Calculations on Mg3Ca (space group Pm-3m, #221) with HSEsol yield a density of electronic states g(E) within roughly 0.2 eV on either side of the Fermi level of 0.514 states/eV per atom and an average band velocity magnitude at EF of 8.308 10⁵ m/s. With HSE06+D3(BJ), we obtain for β-GaS (space group P6_3/mmc, #194) (relaxed from P63/mmc) a calculated band gap Eg of 2.4 eV. As measured, it has a band gap of 2.5 eV. Calculations on Mg3ZnO4 (space group Pmmm) with HSE yield a calculated band gap Eg of 4.9 eV. With GGA-PBEsol, we obtain for W (space group Im-3m, #229) (+2.25% strain along [110], no Poisson relaxation) a density of electronic states g(E) within roughly 0.2 eV on either side of the Fermi level of 0.471 states/eV per atom, an average band velocity magnitude at EF of 8.016 10⁵ m/s, a free-carrier plasma energy averaged over all directions of 7.577 eV, a direction-averaged ρλ of 8.200 10⁻¹⁶ Ω m², a strain energy of 12.22 meV per atom and a tension-positive uniaxial stress of 10.76 GPa. Experimentally, W (Im-3m) has a product of resistivity and mean free path of 10.1 10⁻¹⁶ Ω m² (film, by Fuchs' model, Fuchs-Sondheimer fit of resistivity against thickness). Experimentally, unstrained W (Im-3m) has a plasma energy of 6.2 eV (295 K, Drude fit).